In experiments on unstrained LiTaO3 (R3c), the smallest direct gap is 4.9 eV (298 K). When ferroelectric lithium metatantalate (shear strain of +1.12% between the [0001] and [11-20] directions) is calculated with PBEsol0, the computed minimum direct band gap is 5.987 eV. Measurements on unstrained ZnTe (F-43m) find a band gap of 2.39 eV (2 K). When zinc telluride [F-43m, no. 216] (shear strain of +2.4% between the [110] and [001] directions) is calculated with MS-B86bl, the computed minimum direct band gap is 1.268 eV. When Ba$_{3}$As$_{2}$S$_{8}$ [P-3m1, no. 164] (+0.75% biaxial strain parallel to (0001)) is calculated with HSE06, the computed minimum direct band gap is 2.358 eV, the hole eff. mass (directional harmonic avg.) is 0.798 m0 and the median of the energy distribution of optical transitions is 7.343 eV. Experimentally, unstrained PbS (rocksalt, Fm-3m) has a smallest direct gap of 0.41 eV (300 K). We ran HSE06 on lead monosulfide [P6$_{3}$mc, no. 186] (+2% biaxial strain parallel to (0001)) and found that its computed minimum direct band gap is 0.695 eV. When monoclinic AgCNS (shear strain of +6.75% between the [100] and [010] directions) is calculated with PBEsol (remark: doubtful: it relaxed to a cell whose proportions differ from the given one's by over 8%), the computed minimum direct band gap is 2.489 eV. As measured, C22F14 (P21/c) has a band gap of 2.5 eV (film, 10 nm). We ran r2SCAN+D3(BJ) on tetradecafluoropentacene [C2/m, no. 12] and found that its computed minimum direct band gap is 2.395 eV. We ran WC on KNaTa$_{2}$O$_{6}$ [Amm2, no. 38] (+1.5% biaxial strain parallel to (100)) and found that its computed minimum direct band gap is 2.579 eV. When KrF3 [P21/c] (at 1 GPa) is calculated with r2SCAN+D3(BJ), the computed minimum direct band gap is 3.097 eV. When Ba$_{2}$LaNbO$_{6}$ [C2/m, no. 12] (+3% [010] uniaxial strain) is calculated with B1WC, the computed minimum direct band gap is 4.556 eV. When Pb5S2SeTe2 [I4mm] is calculated with HSE06 (remark: doubtful: the cells may differ in a second way, such as a distortion that only some of them made, so their differences needn't come from the stated change), the computed minimum direct band gap is 1.001 eV. When YCuSnS3 [P21/m] (+3% biaxial strain in the (001) plane) is calculated with HSE06, the computed minimum direct band gap is 2.319 eV, the strain energy E$_{s}$ is 9.381 meV atom⁻¹ and the mean in-plane normal stress in the tension-positive convention is 2.156 GPa. When Pb$_{4}$Mg$_{2}$Se$_{5}$Te [P-3m1, no. 164] is calculated with PBEsol, the computed minimum direct band gap is 0.288 eV. When C$_{2}$F$_{6}$Se [P2$_{1}$/m, no. 11] (pressurized to 3 GPa) is calculated with HSE06+D3(BJ), the computed minimum direct band gap is 4.294 eV. We ran HSE06 on MgBeCd$_{4}$S$_{6}$ [Cm, no. 8] and found that its computed minimum direct band gap is 2.927 eV and its hole eff. mass (directional harmonic avg.) is 0.547 m0. When Cu$_{2}$TeI$_{6}$ [R-3, no. 148] is calculated with rVV10, the computed minimum direct band gap is 0.906 eV. In the lab, C40H24S2 (P-1) shows an optical gap of 1.81 eV (film, UV-vis absorption onset). When C$_{40}$H$_{24}$S$_{2}$ [P-1, no. 2] (pressurized to 2 GPa) is calculated with MN12-SX, the computed minimum direct band gap is 1.034 eV. We ran r2SCANh on MgBePb4S6 [Cm] and found that its computed minimum direct band gap is 2.818 eV. We ran DD-RSH-CAM on CsCdBiBr$_{6}$ [P312, no. 149] and found that its computed minimum direct band gap is 5.693 eV. When unstrained Mg2SiO4 (forsterite, olivine, Pnma) is measured, the band gap is 8.8 eV (approximate). When dimagnesium silicate [P-3m1, no. 164] (-2.25% [1-100] uniaxial strain) is calculated with HSE06, the computed minimum direct band gap is 6.693 eV and the median of the energy distribution of optical transitions is 14.42 eV. As measured, unstrained ZnS (zincblende, F-43m) has a band gap of 3.7 eV (300 K). When zinc monosulfide [P6$_{3}$mc, no. 186] (+3% biaxial strain parallel to (0001)) is calculated with vdW-DF-cx, the computed minimum direct band gap is 1.979 eV. When Sc$_{3}$InAlN$_{5}$ [R3m, no. 160] is calculated with revTPSS, the computed minimum direct band gap is 1.679 eV. When C6N4 [P21/c] (-0.8% biaxial strain in the (010) plane) is calculated with MVS, the computed minimum direct band gap is 2.382 eV. When Ga7As4Sb3 [R3] is calculated with PBEsol0, the computed minimum direct band gap is 1.824 eV. We ran r2SCANh on In$_{7}$GaSe$_{5}$S$_{3}$ [P3m1, no. 156] and found that its computed minimum direct band gap is 1.280 eV.